r2SCAN+U gives beta-MnO2 (P42/mnm) a largest atomic moment of 2.52 μB, a magnetisation of 0.00 T and a lead of parallel spins over the best other order of -31.3 meV per magnetic atom. In the lab, it shows an ordered moment of 2.34 μB (for Mn).

r2SCAN+U predicts that AlRhTiO₅ (P2/c) (without spin polarization) has a volume of 9.9 Å³ per atom.

r2SCAN+rVV10 gives BiCrBPTe₆ (R3) a density of 6.12 g/cm³, an energy above competing phases of 95 meV/atom and a cohesive energy of 3.30 eV/atom.

r2SCAN+U gives Cu₃SnO₅ (Pna2₁) a density of 6.51 g/cm³ and an energy above competing phases of 82 meV/atom.

r2SCAN+rVV10 predicts that GeSeS (P4̄) has a shear modulus of 16 GPa and a Young's modulus of 40 GPa.

r²SCAN gives Sc₃MgH₆ (R3̄m) a shear modulus of 56 GPa and a Young's modulus of 135 GPa.

r2SCAN+rVV10 gives CoMnTa2Te4 (Pmn21) (remark: the magnetic order is undecided) a net magnetic moment of 0.46 μB per atom.

r2SCANh gives CaY2O4 (Fd-3m) a net magnetic moment of 0.00 μB per atom.

r2SCAN+rVV10 gives ZnGeSb₂ (Pna2₁) a net magnetic moment of 0.00 μB per atom.

r²SCAN predicts that an AlSi₃C₃N(101̄1) slab (R3m) (remark: may be polar) has a surface energy of 3.21 J/m².

HSE gives α-cristobalite SiO₂ a calculated band gap of 7.52 eV. In experiments on SiO2 (amorphous, fused silica), the band gap is 9.0 eV (298 K).

r²SCAN gives Ba4LaNi3O12 (R-3m) a shear modulus of 35 GPa and a Young's modulus of 94 GPa.